Computed values

Formula; Symmetry; Theory; ΔE_f [eV atom⁻¹]; observed
PuNi3-type GdFe₃; -; r²SCAN; -0.01; formation enthalpy -37.2 kJ/mol (298 K, solution calorimetry in molten Al)
Gd₆Zn₂₃; Fm-3m, no. 225; PBEsol; -0.32; -
Mo₂NiP; C2/m, no. 12; r²SCAN; -0.42; -
MnP3O9; Cc; r2SCAN+U; -2.34; -
Li3Ca2SbO6; C2/m; HSE06; -2.25; -
Zr₂TiGaC₂; P6₃/mmc, no. 194; r²SCAN; -0.86; -
Pr₂Pa₂O₇; Fd-3m, no. 227; r²SCAN; -3.77; -
Rb2RuONI5; Pnma; r2SCAN+rVV10; -0.88; -
Na₂HfSe₃; C2/m, no. 12; r2SCAN+rVV10; -1.53; -
Sr₂ZnMoO₆; P2₁/c, no. 14; r²SCAN; -2.60; -
Ba₃Cr₄(AsP₃O₁₂)(PO₄)₅; P1, no. 1; r2SCAN+U; -2.54; -
SnTa₂O₆; Pnma, no. 62; r²SCAN; -2.69; -
GdY₃Te₄I₄; Cmm2, no. 35; r²SCAN; -1.67; -
FeCo; Fd-3m, no. 227; r²SCAN; -0.10; -
double perovskite Ca₂AlNbO₆; -; r²SCAN; -3.29; -
ScTaRu₂; Fm-3m, no. 225; r²SCAN; -0.68; -